SnLaSbO₆ (P312); G0W0 with spin-orbit coupling; calculated band gap: 5.7 eV
chalcopyrite GaCuTe₂, temperature: 600, bands: hse06, carriers: holes, doping: 19; AMSET without the carriers' screening of phonons (r2SCAN's bands fitted to HSE06's, with spin-orbit coupling); mobility of holes at 600 K by AMSET: 112 cm²/(V s); mobility of holes at 600 K by AMSET along the second-best axis: 110 cm²/(V s); share of polar phonons in the pure crystal's scattering of holes at 600 K: 89 %; rate at which polar phonons scatter holes in the pure crystal at 600 K: 31.7 per ps; mobility with 10¹⁹ holes per cm³ at 600 K by AMSET: 80 cm²/(V s); conductivity with 10¹⁹ holes per cm³ at 600 K by AMSET: 127 S/cm
BaZrB₂O₆ (R3̄c); DFT-HSE06; volume: 13 Å³ per atom; vs observed: BaZrB2O6 (R3c): volume 13.07 Å³/atom (diffraction)
calcium zirconium oxide (Ca₂ZrO₄) (Pbam); DFT-r2SCAN; electronic permittivity: 3.83; lowest optical vibration at Γ: 102 cm⁻¹; highest vibration at Γ, with the longitudinal shift: 658 cm⁻¹
ScB3O6 (Ibam), temperature: 300; DFT-r2SCAN; lattice thermal conductivity along c at 300 K by the Boltzmann equation in r2SCAN: 9.55 W/(m K)
MgHgTe2 (R3m); AMSET without the carriers' screening of phonons (r2SCAN's bands fitted to HSE06's, with spin-orbit coupling); share of polar phonons in the pure crystal's scattering of holes at 600 K: 95 %; ratio of the best axis's peak power factor with holes at 600 K by AMSET to the worst axis's at that doping: 2.0; peak power factor with holes at 600 K by AMSET along the best axis: 10.1 μW/(cm K²); conductivity with 10¹⁹ holes per cm³ at 600 K by AMSET: 31 S/cm; mobility with 10¹⁹ holes per cm³ at 600 K by AMSET: 19 cm²/(V s)
Fe5B2 (Cmmm); Meep, on r2SCAN; wire-grid extinction ratio at 365 nm: 30.0 dB; wire-grid transmittance at 365 nm: 66 %
LiPd₆In₈ intermetallic (Pm3̄m); Meep, on r2SCAN; wire-grid extinction ratio at 365 nm: 18.8 dB; wire-grid transmittance at 365 nm: 63 %